{"formula": "PdSi2Ti", "sg": "P2_1/m", "xc": "PET-OMat-S (machine-learned potential)", "volume [A^3/atom]": 15.2}
{"formula": "CoNiB2", "sg": "Pmc21", "xc": "PET-OMat-S (machine-learned potential)", "volume [A^3/atom]": 7.9}
{"formula": "β-Ga2O3", "sg": "C2/m", "xc": "PET-OMAD-S (machine-learned potential)", "volume [A^3/atom]": 10.6, "observed": "volume = 10.44 Å³/atom (273 K, diffraction)"}
{"formula": "Al2InGaO6", "sg": "R3", "xc": "DFT (PBE)", "volume [A^3/atom]": 10.1}
{"formula": "Cd2HgMg2Te5", "sg": "C2", "xc": "r2SCAN meta-GGA", "volume [A^3/atom]": 34.7}
{"formula": "AlIn3", "sg": "I4/mmm", "xc": "DFT (PBEsol)", "volume [A^3/atom]": 23.5}
{"formula": "Ge2S5Sc2", "sg": "P-3m1", "xc": "rev-vdW-DF2", "volume [A^3/atom]": 20.7}
{"formula": "C5Si4Sn", "sg": "I-4m2", "xc": "GFN1-xTB (tight binding)", "volume [A^3/atom]": 11.7}
{"formula": "Si4TaTi", "sg": "F222", "xc": "SevenNet-l3i5 (machine-learned potential)", "volume [A^3/atom]": 14.5}
{"formula": "CuGaSTe", "sg": "R3m", "xc": "PET-OMAD-S+D3(BJ) (machine-learned potential)", "volume [A^3/atom]": 21.3}
{"formula": "AlInO3", "sg": "R3c", "xc": "DFT (PBEsol)", "volume [A^3/atom]": 10.2}
{"formula": "Hg2Se2Te3Zn3", "sg": "Cm", "xc": "PET-OMat-S (machine-learned potential)", "volume [A^3/atom]": 30.0}
{"formula": "Hg2MgTe4Zn", "sg": "I-4", "xc": "DFT (PBE)", "volume [A^3/atom]": 34.1}
{"formula": "SnSe2", "sg": "Fdd2", "xc": "PET-MAD-S 1.6 (machine-learned potential)", "volume [A^3/atom]": 31.6, "observed": "SnSe2 (P-3m1): volume = 25.74 Å³/atom (diffraction)"}
{"formula": "HfZrTi6Si8", "sg": "Cmmm", "xc": "PET-OMat-S (machine-learned potential)", "volume [A^3/atom]": 15.5}
{"formula": "BaO6SrTeZn", "sg": "F-43m", "xc": "MACE-MPA-0 (machine-learned potential)", "volume [A^3/atom]": 13.7}
{"formula": "Al3As5Ga2InP", "sg": "Cm", "xc": "MACE-MPA-0+D3(BJ) (machine-learned potential)", "volume [A^3/atom]": 23.2}
{"formula": "Br6Cs2GeSn", "sg": "P4/mmm", "xc": "PBE+D3", "volume [A^3/atom]": 37.3}
{"formula": "AgCuF4", "sg": "P2_1/c", "xc": "PBE+D3(BJ)", "volume [A^3/atom]": 13.2}
{"formula": "HfO8PbSiZr", "sg": "I-4m2", "xc": "MACE-MPA-0+D3(BJ) (machine-learned potential)", "volume [A^3/atom]": 12.6}
{"formula": "rhombohedral BaO3Ti", "xc": "DFT (PBE)", "volume [A^3/atom]": 13.5, "observed": "volume = 12.84 Å³/atom (diffraction)"}
{"formula": "In4Al4AsP3Bi4", "sg": "Imm2", "xc": "DFT (PBEsol)", "volume [A^3/atom]": 28.6}
{"formula": "Al4As3P", "sg": "Pm", "xc": "DFT (PBE)", "volume [A^3/atom]": 23.7}
{"formula": "Co3Ru2Si5", "sg": "P4/mmm", "xc": "SevenNet-0 (machine-learned potential)", "volume [A^3/atom]": 11.7}
{"formula": "Li3Te3Tl", "sg": "Pm-3m", "xc": "revPBE", "volume [A^3/atom]": 32.8}
{"formula": "O6Pb2TiZr", "sg": "Pmm2", "xc": "SevenNet-l3i5 (machine-learned potential)", "volume [A^3/atom]": 14.5}
{"formula": "fcc Ag", "xc": "PET-OMAD-S (machine-learned potential)", "volume [A^3/atom]": 16.6, "observed": "volume = 17.06 Å³/atom (diffraction)"}
{"formula": "Cs2Ga2Te3S", "sg": "P1", "xc": "PET-OMat-S+D3(BJ) (machine-learned potential)", "volume [A^3/atom]": 37.8}
{"formula": "CoIrNi2Si8", "sg": "R-3m", "xc": "DFT (PBEsol)", "volume [A^3/atom]": 13.4}
{"formula": "In4Sn", "sg": "C2/m", "xc": "PET-OMAD-S (machine-learned potential)", "volume [A^3/atom]": 25.8}
{"formula": "Al2CoRu", "sg": "P4/mmm", "xc": "r2SCAN meta-GGA", "volume [A^3/atom]": 12.4}
{"formula": "Fe3Mo", "sg": "Fm-3m", "xc": "DFT (PBE)", "volume [A^3/atom]": 12.5}